{"compound": "PbPt₂O₃", "space_group": "No. 65", "system": "using the PbPd₂O₃ cell parameters", "method": "r²SCAN", "density of electronic states g(E) within roughly 0.2 eV on either side of the Fermi level [states/eV per atom]": 0.314}
{"compound": "InAsO4", "space_group": "P3121", "method": "PBEsol", "electron band mass [m_0]": 0.37}
{"compound": "CaLa₂S₄ (calcium lanthanum sulfide)", "space_group": "No. 122", "system": "(001) biaxial strain, ε = +1%", "method": "PBEsol", "theoretical Eg [eV]": 1.97, "expt.": "unstrained CaLa2S4 (Th3P4 type, I-43d): band gap 2.7 eV (powder)"}
{"compound": "Sr₄RhTaO₈", "space_group": "No. 12", "system": "+2.25% [100]/[010] shear strain", "method": "PBEsol", "remark": "doubtful: the gap is so narrow that the bands may be crossed or inverted", "theoretical Eg [eV]": 0.12}
{"compound": "ordered W₀.₇₅Mo₀.₂₅O₂", "system": "freestanding sheet", "method": "PBEsol", "theoretical Eg [eV]": 1.28}
{"compound": "MnS₂ (manganese disulfide)", "space_group": "No. 227", "system": "non-spin-polarized", "method": "PBE", "density of electronic states g(E) within roughly 0.4 eV on either side of the Fermi level [states/eV per atom]": 1.378}
{"compound": "ordered WS₁.₇₅Se₀.₂₅", "space_group": "No. 156", "system": "(0001) plane strained biaxially by +1%, remaining dimensions unchanged", "method": "GFN1-xTB (tight binding)", "hole effective mass (harmonic mean over directions) [m_0]": 0.731, "elastic strain energy [meV atom⁻¹]": 2.521, "mean biaxial stress (tension positive) [GPa]": 2.312}
{"compound": "Al3AsSb2", "space_group": "P3m1", "system": "+4.5% shear strain between [0001] and [1-100]", "method": "r2SCAN+rVV10", "elastic strain energy [meV atom⁻¹]": 5.458, "τ_shear [GPa]": 1.452}
{"compound": "HfTiNbN₃", "space_group": "No. 107", "system": "(110) biaxial strain, ε = -1.5%", "method": "PBEsol", "atomic volume [Å3/atom]": 10.2}
{"compound": "Sr2ScNbO6", "space_group": "Pmm2", "method": "PBEsol", "softest optical mode frequency at q = 0 (negative if unstable) [1/cm]": -110.0, "average high-frequency dielectric constant": 4.981, "orientationally averaged refractive index in the long-wavelength limit": 2.232}
{"compound": "PtGe₂ (platinum digermanide)", "space_group": "No. 58", "system": "(001) biaxial strain, ε = +1%", "method": "r²SCAN", "a-axis length [Å]": 5.819, "b [Å]": 6.277, "lattice parameter c [Å]": 2.929, "D_calc [g/cm^3]": 10.56, "average nearest-neighbor distance [Å]": 2.521, "shortest Ge–X distance (X in the first shell) [Å]": 2.515, "expt.": "PtGe2 (Pnnm): a = 5.779, b = 6.197, c = 2.914 Å (diffraction, on the paper's own axes)"}
{"compound": "KNaNiF4", "space_group": "Fmm2", "system": "-0.5% biaxial strain in the (001) plane", "method": "CHGNet 0.3.0 (machine-learned potential)", "atomic volume [Å3/atom]": 14.5}
{"compound": "MoSeTe", "space_group": "No. 187", "system": "(0001) biaxial strain, ε = +1.2%", "method": "rev-vdW-DF2", "elastic strain energy [meV atom⁻¹]": 3.438, "mean biaxial stress (tension positive) [GPa]": 2.075}
{"compound": "ordered Sn₀.₁₂₅Si₀.₃₇₅Ge₀.₅", "space_group": "No. 25", "method": "HSEsol", "theoretical Eg^dir [eV]": 0.803}
{"compound": "MgAg₅P", "space_group": "No. 123", "method": "PBEsol", "atomic volume [Å3/atom]": 17.4}
{"compound": "ScInO₃", "space_group": "No. 155", "system": "R32 site ordering, fraction of unlike pairs = 88%", "method": "PBEsol", "electron band mass [m_0]": 0.33}